First-principles data

Sn2GeSi7 (R3m)
functional: r2SCAN meta-GGA
calculated direct gap Eg,dir: 0.435 eV

α-SnS (Pnma), -1.2% biaxial strain in the (010) plane
functional: vdW-DF-cx
remark: doubtful: it relaxed to a cell whose proportions differ from the given one's by over 8%
cell volume per atom: 23.2 A^3/atom
measured: unstrained SnS (Pnma): volume 24.54 Å³/atom (diffraction)

strontium carbide (C2/m)
functional: HSEsol
calculated direct gap Eg,dir: 3.891 eV

MoSn3S7Se (P3m1)
functional: rVV10
density of electronic states g(E) within roughly 0.4 eV on either side of the Fermi level: 0.309 states/eV per atom

HfZrZnAg (P4mm)
functional: r²SCAN+SOC
formation energy per atom: -0.13 eV atom⁻¹

BaInAu2Zn (I-4m2)
functional: DFT (PBEsol)
formation energy per atom: -0.50 eV atom⁻¹

Ca3SbBrCl2 (P4/mmm)
functional: vdW-DF2
calculated direct gap Eg,dir: 1.736 eV

KBa2SbO5 (Immm), at the lattice parameters of KBa2BiO5
functional: r2SCAN meta-GGA
lowest zone-centre optic mode frequency (negative when imaginary): -32.89 cm⁻¹
⟨ε∞⟩: 3.524
isotropically averaged refractive index n(λ → ∞): 1.877

Zn3CoN (P4/mmm)
functional: DFT (PBEsol)
cell volume per atom: 12.3 A^3/atom

GaAl3N3P (Cm)
functional: DFT (PBEsol)
remark: without LO-TO splitting
maximum zone-center phonon frequency (no LO-TO splitting): 638 cm⁻¹

NaBa2AgBr6 (R3)
functional: HSE06 hybrid DFT
calculated direct gap Eg,dir: 4.375 eV

FeNi5 (P-62m)
functional: HSE06 hybrid DFT
density of electronic states g(E) within roughly 0.2 eV on either side of the Fermi level: 0.282 states/eV per atom
spin polarization around the Fermi energy: -18.76 %
largest atomic spin magnetic moment: 3.531 μB

AgCuHgGeSe4 (I-4), biaxial ε∥ = +0.5%, (100) plane
functional: HISS
calculated direct gap Eg,dir: 0.919 eV
strain energy: 0.288 meV per atom
mean biaxial stress (tension positive): 0.361 GPa

MgTiRhGa (F-43m)
functional: DFT-LDA
cell volume per atom: 14.3 A^3/atom

Cu2CdSiS2Se2 (Fmm2), external pressure of 0.5 GPa
functional: DFT (PBEsol)
calculated electronic band gap: 0.76 eV

2H-molybdenum ditelluride (P63/mmc), biaxial ε∥ = -3%, (0001) plane
functional: HSE06 hybrid DFT
calculated electronic band gap: 1.11 eV
measured: MoTe2 (P63/mmc): band gap 1.04 eV (unstrained, layered flake in photodetector)